crystal; symmetry; system; method; remark; result; expt.
Ba2ScBiN6; P4/mmm; +2.4% uniaxial strain along [110]; CHGNet 0.3.0 (machine-learned potential); -; "strain energy 1.960 meV/atom; applied uniaxial stress (σ > 0 for tension) 1.583 GPa"; -
Ag3Pt2Y3; P-62m, #189; -; PBEsol; -; calculated band gap 0.00 eV; -
Co2NiPd6; Fmmm, #69; -0.75% (001) biaxial strain; MACE-MPA-0 (machine-learned potential); -; volume 14.0 Å³/atom; -
C8H14O4; P1, #1; +0.5% (010) biaxial strain; r2SCAN+D3(BJ); -; average in-plane stress (σ_xx + σ_yy)/2 (tensile > 0) 0.080 GPa; -
AgBaBiSr; F-43m, #216; +1% (111) biaxial strain; PBEsol; -; volume 33.7 Å³/atom; -
Ni2Se3; R-3m, #166; -; r2SCAN+rVV10; doubtful; lattice constant c 23.84 Å; -
stishovite (SiO2); P42/mnm; -; LDA; -; energy difference ΔE with respect to the C2/m phase -58.92 meV/atom; -
Ag2CdS2Se2Si; C2, #5; under uniaxial strain of +0.8% in the [010] direction; B3LYP; -; calculated band gap 2.02 eV; -
Dy2Pt3ReSi4; P-4m2, #115; -; MACE-MPA-0 (machine-learned potential); -; compression modulus 162 GPa; -
H8Si; I-4m2, #119; 1 GPa; MS1; -; calculated band gap 7.60 eV; -
AgO8S2Sc; C2/m, #12; -; r2SCAN; -; Sc-site bond length averaged over the 6 nearest neighbours 2.093 Å; -
AsCaGa2O7P; R3, #146; -; SevenNet-0+D3(BJ) (machine-learned potential); -; volume 15.0 Å³/atom; -
Mg3S2Te; Immm, #71; -; PET-OMAD-S (machine-learned potential); without LO-TO splitting; highest phonon wavenumber at q = 0 (without LO–TO splitting) 298 cm⁻¹; -
Ag2Cu2Ir2Ni; P1, #1; ordered Cm structure with 82% unlike-atom pairs; HSE12s; -; density of states N(E) averaged over approximately E_F ± 0.4 eV 0.564 states/eV per atom; -
Ag3F7Sn; R3m, #160; -; r2SCAN; -; "strong-absorption onset (α = 10 μm⁻¹) 4.280 eV; optical reflectivity at a wavelength of 589 nm 8.455 %; n(589 nm) 1.812; imaginary part of the refractive index at 589 nm 0.102; n(193 nm) 1.692; imaginary part of the refractive index at 193 nm 0.267"; -
C6H7FO3; P1, #1; 2 GPa; rVV10; -; volume 7.4 Å³/atom; C6H7FO3 (P1) at ambient pressure: volume = 8.39 Å³/atom (150 K, diffraction)